With PBE+U, we obtain for CoTiO3 (R-3) a lattice constant a of 5.112 Å and a lattice constant c of 14.073 Å. Experimentally, CoTiO3 (R-3) has a = 5.066, c = 13.918 Å (ilmenite type, 298 K, X-ray diffraction).
Calculations on MgCu2-type ScNi₂ with revPBE yield a lattice constant a of 6.965 Å. Measurements on it find a = 6.906 Å (diffraction).
Calculations on AlB2-type VB₂ (No. 191) with BEEF-vdW yield a lattice constant a of 2.995 Å and a lattice constant c of 3.029 Å. When VB2 (P6/mmm) is measured, a = 2.998, c = 3.057 Å (AlB2 type).
With revPBE, we obtain for Pb₅Ge₃O₁₁ (No. 143) a lattice constant a of 10.620 Å and a lattice constant c of 11.152 Å. In the lab, it shows a = 10.19, c = 10.624 Å (ferroelectric, trigonal P3).
With B3LYP, we obtain for KB₆ (No. 221) a lattice constant a of 4.220 Å. As measured, it has a = 4.233 Å (cubic).
With revPBE, we obtain for Rb2ZrF6 (P-3m1) a lattice constant a of 6.426 Å and a lattice constant c of 5.175 Å. When Rb2ZrF6 (P-3m1) is measured, a = 6.16, c = 4.82 Å (X-ray diffraction).
Calculations on trirutile ZnTa₂O₆ with BLYP yield a lattice constant a of 4.838 Å and a lattice constant c of 9.336 Å.
With revTPSS, we obtain for pyrochlore Y₂Ti₂O₇ a lattice constant a of 10.117 Å. In experiments on Y2Ti2O7 (Fd-3m), a = 10.099 Å (293 K, diffraction).
Calculations on rubidium-intercalated graphite (RbC₈) with BLYP yield a lattice constant a of 4.985 Å, a lattice constant b of 8.638 Å and a lattice constant c of 23.983 Å. Experimentally, it has a = 4.95, c = 22.78 Å (on the paper's own axes).
With DFT-r2SCAN, we obtain for Pb5S2I6 (C2/m) a lattice constant a of 14.747 Å, a lattice constant b of 4.491 Å, a lattice constant c of 14.882 Å and a cell angle β of 98.49 degrees. In the lab, it shows a = 14.338, b = 4.437, c = 14.552 Å (single crystal, single-crystal X-ray diffraction, on the paper's own axes).
Calculations on Sc₅Ge₃ (No. 193) with MS2 yield a lattice constant a of 7.914 Å and a lattice constant c of 5.859 Å. In the lab, it shows a = 7.94, c = 5.88 Å (hexagonal).
Calculations on alpha-Ce₃Al with RPBE yield a lattice constant a of 6.805 Å and a lattice constant c of 5.382 Å. When Ce3Al (P63/mmc) is measured, a = 7.043, c = 5.451 Å (diffraction).
With DFT-PBE, we obtain for CsInTe₂ (No. 15) a lattice constant a of 12.673 Å, a lattice constant b of 12.673 Å, a lattice constant c of 18.498 Å and a cell angle β of 99.84 degrees.
With rev-vdW-DF2, we obtain for GdNi (Cmcm) a lattice constant a of 3.717 Å, a lattice constant b of 10.255 Å and a lattice constant c of 4.209 Å. Experiment gives it a = 3.764, b = 10.329, c = 4.242 Å (diffraction, on the paper's own axes).
Calculations on Cs2HfF6 (P-3m1) with MS2 yield a lattice constant a of 6.386 Å and a lattice constant c of 5.041 Å. In the lab, Cs2HfF6 (P-3m1) shows a = 6.39, c = 5 Å (diffraction).
Calculations on ZrCl₃ (No. 193) with DFT-PBEsol yield a lattice constant a of 6.724 Å and a lattice constant c of 6.003 Å. When ZrCl3 (P63/mcm) is measured, a = 6.38 Å (β-TiCl3 type, X-ray diffraction).